Cr3F7 (P-1) / r²SCAN+U / maximum local magnetic moment: 2.90 μB / net magnetization: 0.00 T / E(lowest non-FM order) − E(FM): -75 meV per magnetic atom
GdSiB (P-6m2) / GGA-PBE / maximum local magnetic moment: 6.94 μB / net magnetization: 0.00 T / magnitude of the spin polarisation P at the Fermi energy: 0.0 % / E(lowest non-FM order) − E(FM): -14 meV per magnetic atom
cobaltous chromate (I41md) / r²SCAN / maximum local magnetic moment: 1.62 μB / net magnetization: 0.22 T / magnitude of the spin polarisation P at the Fermi energy: 100 % / E(lowest non-FM order) − E(FM): 81.6 meV per magnetic atom
chromium(III) vanadate (Cmmm) / r²SCAN / maximum local magnetic moment: 2.08 μB / net magnetization: 0.61 T / magnitude of the spin polarisation P at the Fermi energy: 100 % / E(lowest non-FM order) − E(FM): 28 meV per magnetic atom; vs measured: CrVO4 (CrVO4 type, Cmcm): ordered moment 2.1 μB (for Cr, neutron diffraction)
Mg3CuO4 (I4/mcm) / r²SCAN / maximum local magnetic moment: 0.55 μB / net magnetization: 0.00 T / E(lowest non-FM order) − E(FM): -64 meV per magnetic atom
Mo2FeMgO8 (P1) / r²SCAN+U / maximum local magnetic moment: 3.88 μB / net magnetization: 0.00 T / E(lowest non-FM order) − E(FM): -64 meV per magnetic atom
CsCl-type AlGd / r²SCAN / maximum local magnetic moment: 7.28 μB / net magnetization: 0.00 T / magnitude of the spin polarisation P at the Fermi energy: 0.0 % / E(lowest non-FM order) − E(FM): -57 meV per magnetic atom
Co2CsS2 (I4/mmm) / r²SCAN (remark: the magnetic order is undecided) / maximum local magnetic moment: 2.22 μB / net magnetization: 0.00 T / magnitude of the spin polarisation P at the Fermi energy: 0.0 % / E(lowest non-FM order) − E(FM): 0.0 meV per magnetic atom
TiMnO4 (I41md) / r²SCAN+U / maximum local magnetic moment: 2.56 μB / net magnetization: 0.00 T / E(lowest non-FM order) − E(FM): -5.9 meV per magnetic atom
OsReU2 (Pmm2) / r²SCAN (remark: the magnetic order is undecided) / maximum local magnetic moment: 0.62 μB / net magnetization: 0.17 T / magnitude of the spin polarisation P at the Fermi energy: 10 % / E(lowest non-FM order) − E(FM): 3.8 meV per magnetic atom
MoSi2O5(PO4) (Ccc2) / r²SCAN+U (remark: the magnetic order is undecided) / maximum local magnetic moment: 0.43 μB / net magnetization: 0.00 T / E(lowest non-FM order) − E(FM): -1 meV per magnetic atom
manganese tungsten oxide (I41/a) / r²SCAN+U / maximum local magnetic moment: 4.41 μB / net magnetization: 0.00 T / E(lowest non-FM order) − E(FM): -2.2 meV per magnetic atom; vs measured: MnWO4 (P2/c): ordered moment 4.6 μB (for Mn, at a low temperature, by neutron powder diffraction, on a polycrystal)
FeYGeSi (Cmcm) / r²SCAN / maximum local magnetic moment: 1.05 μB / net magnetization: 0.00 T / magnitude of the spin polarisation P at the Fermi energy: 0.0 % / E(lowest non-FM order) − E(FM): -58.6 meV per magnetic atom
Cs3V7O16 (Cm) / r²SCAN+U (remark: the magnetic order is undecided) / maximum local magnetic moment: 1.41 μB / net magnetization: 0.14 T / E(lowest non-FM order) − E(FM): 0.5 meV per magnetic atom
GaAl2CrO6 (Cm) / r²SCAN+U / maximum local magnetic moment: 2.39 μB / E(lowest non-FM order) − E(FM): -12 meV per magnetic atom
CrLiBO3 (P-1) / r²SCAN+U / maximum local magnetic moment: 3.10 μB / net magnetization: 0.00 T / E(lowest non-FM order) − E(FM): -32 meV per magnetic atom
Cm3O2Cl5 (P21/m) / r²SCAN+rVV10 / maximum local magnetic moment: 6.39 μB / net magnetization: 0.00 T / E(lowest non-FM order) − E(FM): -14 meV per magnetic atom
CuMg2O2Cl2 (I4/mmm) / r²SCAN+rVV10 / maximum local magnetic moment: 0.50 μB / net magnetization: 0.00 T / E(lowest non-FM order) − E(FM): -89 meV per magnetic atom
IrNiSr2O6 (I4/m) / r²SCAN / maximum local magnetic moment: 1.65 μB / net magnetization: 0.00 T / E(lowest non-FM order) − E(FM): -16 meV per magnetic atom
MnSr3N3H (P21/m) / r²SCAN / maximum local magnetic moment: 0.75 μB / net magnetization: 0.00 T / E(lowest non-FM order) − E(FM): -7.6 meV per magnetic atom
Sr3Fe2O6 (Imm2) / r²SCAN+U (remark: the magnetic order is undecided) / maximum local magnetic moment: 3.71 μB / net magnetization: 0.62 T / magnitude of the spin polarisation P at the Fermi energy: 100 % / E(lowest non-FM order) − E(FM): 0.5 meV per magnetic atom
MoScO3 (R32) / r²SCAN+U / maximum local magnetic moment: 1.75 μB / net magnetization: 0.00 T
NbZr2CuS6 (P312) / r²SCAN+rVV10 / maximum local magnetic moment: 0.44 μB / net magnetization: 0.00 T / magnitude of the spin polarisation P at the Fermi energy: 0.0 % / E(lowest non-FM order) − E(FM): -9 meV per magnetic atom
NiCu2O3 (Cccm) / r²SCAN / maximum local magnetic moment: 0.58 μB / net magnetization: 0.00 T / E(lowest non-FM order) − E(FM): -33 meV per magnetic atom
Cr2O5 (Pmmn) / r²SCAN+rVV10 / maximum local magnetic moment: 0.68 μB / net magnetization: 0.00 T / E(lowest non-FM order) − E(FM): -99 meV per magnetic atom
FeMnYO4 (P21/m) / r²SCAN / maximum local magnetic moment: 3.84 μB / net magnetization: 0.00 T / E(lowest non-FM order) − E(FM): -183.9 meV per magnetic atom
V2KF5 (Imm2) / r²SCAN+U / maximum local magnetic moment: 2.21 μB / net magnetization: 0.00 T / E(lowest non-FM order) − E(FM): -16 meV per magnetic atom
FeCdF4 (Pmn21) / r²SCAN+U / maximum local magnetic moment: 3.45 μB / net magnetization: 0.00 T / E(lowest non-FM order) − E(FM): -8.8 meV per magnetic atom
clinopyroxene TiNaSi2O6 / r²SCAN (remark: the magnetic order is undecided) / maximum local magnetic moment: 0.69 μB / net magnetization: 0.11 T / E(lowest non-FM order) − E(FM): 0.0 meV per magnetic atom
AlEuLi2O4 (I-42m) / r²SCAN / maximum local magnetic moment: 5.97 μB / net magnetization: 0.83 T / E(lowest non-FM order) − E(FM): 2 meV per magnetic atom
CuK2F5 (Pnma) / r²SCAN / maximum local magnetic moment: 1.18 μB / net magnetization: 0.00 T / E(lowest non-FM order) − E(FM): -73 meV per magnetic atom
PdUAs2 (P4/nmm) / r²SCAN / maximum local magnetic moment: 1.92 μB / magnitude of the spin polarisation P at the Fermi energy: 54 %; vs measured: ordered moment 1.69 μB (for U, 8.7 K, neutron diffraction)